Computed values

Q: What does PBEsol give for Ga3P2As [I-4m2]?
A: The density is 4.581 g/cm³, the mean distance to the nearest neighbour is 2.376 Å, the lattice constant a is 3.899 Å, the lattice constant c is 16.50 Å and the mean distance from the Ga site to its 4 nearest neighbours is 2.386 Å.

Task: estimate the PW91 result for ordered Zr0.5Ti0.5Si2 [Amm2, #38] (biaxial ε_∥ = +1%, (001) plane).
Answer: density of states within about 0.2 eV of the Fermi level 0.243 states/eV per atom

Task: estimate the MACE-MPA-0+D3(BJ) (machine-learned potential) result for ordered Sn0.75Ge0.25Se2 [P2/m, #10].
Answer: formation energy -0.35 eV per atom

Task: estimate the PBE+D3(BJ) result for tetragonal lead monoxide.
Answer: mean electron effective mass 0.31 electron masses

Q: What does rigid-ion Morse (force field) give for tetragonal BaTiO3 [P4mm] (at 8 GPa) (remark: without LO-TO splitting)?
A: The highest zone-center phonon frequency is 684 cm⁻¹.
As measured, BaTiO3 (P4mm) at ambient pressure has a highest zone-centre phonon of 519 cm⁻¹ (polycrystal, Raman).

Task: estimate the PBEsol result for a free-standing 2D crystal of gallium(II) telluride (remark: doubtful).
Answer: hole mass (harmonic mean over directions) 2.271 m_e

Task: estimate the PBE result for BaCaMg2Zn2 [Amm2, #38] (biaxial ε_∥ = -1%, (100) plane) (remark: doubtful).
Answer: energy relative to the unstrained cell 1.081 meV/atom

Q: What does PBE give for SrLaZnTaO6 [F-43m]?
A: The lattice constant a is 8.074 Å, the density is 7.179 g/cm³ and the mean distance to the nearest neighbour is 2.161 Å.

Task: estimate the WC result for fluorite-type lutetium dihydride [Fm-3m, #225].
Answer: lowest optical phonon at the zone centre (negative if imaginary) 1020 cm⁻¹

Task: estimate the GW (G0W0@PBE) result for cubic cadmium(II) fluoride (pressurized to 12 GPa).
Answer: theoretical smallest direct gap 6.479 eV
As measured, CdF2 (Fm-3m) at ambient pressure has a smallest direct gap of 8.7 eV.

Task: estimate the PBE+D3 result for Cd4Hg2SSe5 [P3m1, #156] (biaxial ε_∥ = +0.8%, (11-20) plane).
Answer: energy relative to the unstrained cell 0.604 meV/atom and mean in-plane stress, positive in tension 0.470 GPa

Task: estimate the vdW-DF-cx result for PdAuAg6 [P4/mmm, #123] (biaxial ε_∥ = -2.4%, (001) plane).
Answer: volume 16.5 Å³ per atom